First-principles data

GLLB-SC predicts that 1:2 ordered perovskite Ba₃MgNb₂O₉ (at 7.5 GPa) has a hole mass (harmonic mean over directions) of 1.340 m_e.

PBEsol gives monoclinic Sb₄Bi₃Br₃ (C2/m, no. 12) a volume of 33 Å³ per atom.

PBEsol predicts that tetragonal Ba₆N₂PSb (P4/mmm, no. 123) has a density of 5.239 g/cm³, a mean distance to the nearest neighbour of 2.925 Å, a lattice constant a of 5.421 Å, a lattice constant c of 10.84 Å and a mean distance from the Ba site to its 2 nearest neighbours of 2.710 Å.

PET-OMat-S (machine-learned potential) gives CdZn2Te3 (Cm) (Cm order with 39% unlike pairs) a volume of 32 Å³ per atom.

PET-MAD-S 1.6 (machine-learned potential) predicts that rhombohedral Li₅As (R32, no. 155) has a lowest optical phonon at the zone centre (negative if imaginary) of 116.0 cm⁻¹.

PBEsol gives Ti₂AlN MAX phase (-3% biaxial strain in the (0001) plane) a density of states within about 0.2 eV of the Fermi level of 0.442 states/eV per atom, an energy relative to the unstrained cell of 27.82 meV/atom and a mean in-plane stress, positive in tension of -12.13 GPa.

PBE predicts that monoclinic ordered Ge₂.₅Sn₀.₅N₄ (Pm, no. 6) has an electron effective mass of 0.20 electron masses.

WC gives beta1-Ni₃Si (remark: doubtful) a density of states within about 0.2 eV of the Fermi level of 0.452 states/eV per atom.

r2SCAN gives cubic FePd (Pm3̄m, no. 221) (remark: not the ground state) a density of states within about 0.2 eV of the Fermi level of 1.051 states/eV per atom, a mean Fermi velocity of 3.366 10⁵ m/s, a spin polarisation near the Fermi level of -75.80 % and a largest spin moment on one atom of 3.337 μB. When FePd (P4/mmm) is measured, the ordered moment is 3.01 μB (powder, for Fe, neutron diffraction at room temperature).

HSE06@PBE predicts that monoclinic ordered CdS₀.₅Se₀.₅ (Cm, no. 8) (Cm order with 44% unlike pairs) has a theoretical band gap of 1.6 eV.

r2SCAN gives monoclinic Li₇NbAs₄ (C2/c, no. 15) an electron effective mass of 0.94 electron masses.

SevenNet-0 (machine-learned potential) gives cubic K (Im3̄m, no. 229) a shear modulus (Hill average) of 2.51 GPa, a Young's modulus (Hill average) of 5.37 GPa, an elastic constant C11 of 2.30 GPa, an elastic constant C12 of 1.96 GPa, an elastic constant C44 of 7.58 GPa and a Poisson's ratio (Hill average) of 0.068. As measured, K (Im-3m) has a shear modulus of 1.3 GPa (bcc), a Young's modulus of 3.4 GPa, a C11 of 3.69 GPa (single crystal, 298 K), a C12 of 3.15 GPa (bcc, single crystal, 295 K), a C44 of 1.88 GPa (bcc, single crystal, 295 K, adiabatic) and a Poisson's ratio of 0.35 (bcc, 298 K, annealed).

PBE gives Ga3PAs2 (Cc) an energy relative to the Imm2 order of -0.567 meV/atom.

HSE06@PBE gives Zn2STe (P-4m2) a theoretical smallest direct gap of 1.742 eV.

PBEsol predicts that orthorhombic Ta₂CrC₃ (Immm, no. 71) has a density of 12.06 g/cm³, a mean distance to the nearest neighbour of 2.149 Å, a lattice constant a of 3.096 Å, a lattice constant b of 4.368 Å, a lattice constant c of 9.164 Å and a mean distance from the Cr site to its 6 nearest neighbours of 2.154 Å.

MS2 predicts that cubic InAlO₃ (Pm3̄m, no. 221) (on the lattice of YAlO3) has a density of states within about 0.2 eV of the Fermi level of 0.209 states/eV per atom.

PBE predicts that rhombohedral InBN₂ (R3m, no. 160) (remark: without LO-TO splitting) has a highest zone-center phonon of 1137 cm⁻¹.

SevenNet-l3i5 (machine-learned potential) gives Mg8S7Se (P3m1) (+1% uniaxial strain along [1-100]) a volume of 24 Å³ per atom.

PBEsol predicts that rhombohedral Zn (R3̄m, no. 166) has a density of 7.667 g/cm³, a mean distance to the nearest neighbour of 2.678 Å, a lattice constant a of 2.755 Å, a lattice constant c of 6.462 Å and a mean distance from the Zn site to its 12 nearest neighbours of 2.716 Å. In experiments on Zn (distorted hcp, P63/mmc), the density is 7.14 g/cm³ (298 K).

r2SCAN gives trigonal HfTaAlC (P3̄m1, no. 164) (remark: doubtful: it includes the strain energy of another functional's geometry) a formation energy of -0.7 eV per atom.

LDA gives cubic Ti₄PdPt₃Si₄ (P4̄3m, no. 215) a formation energy of -0.9 eV per atom.

r2SCAN gives triclinic Rb₄FeGe₂O₇ (P1̄, no. 2) a largest spin moment on one atom of 3.640 μB.

r2SCAN+rVV10 gives monoclinic NbMoS₄ (Cm, no. 8) a density of 4.702 g/cm³, a mean distance to the nearest neighbour of 2.422 Å, a lattice constant a of 12.25 Å, a lattice constant b of 3.266 Å, a lattice constant c of 5.668 Å and a β of the conventional cell of 98.94 °.

PBEsol gives double perovskite La2CrFeO6 (R-3) a lattice constant a of 5.519 Å, a lattice constant c of 13.19 Å, a density of 6.899 g/cm³, a mean distance to the nearest neighbour of 2.032 Å, a shortest distance from Cr to its first shell of neighbours of 1.932 Å and a longest distance from Cr to its first shell of neighbours of 1.932 Å.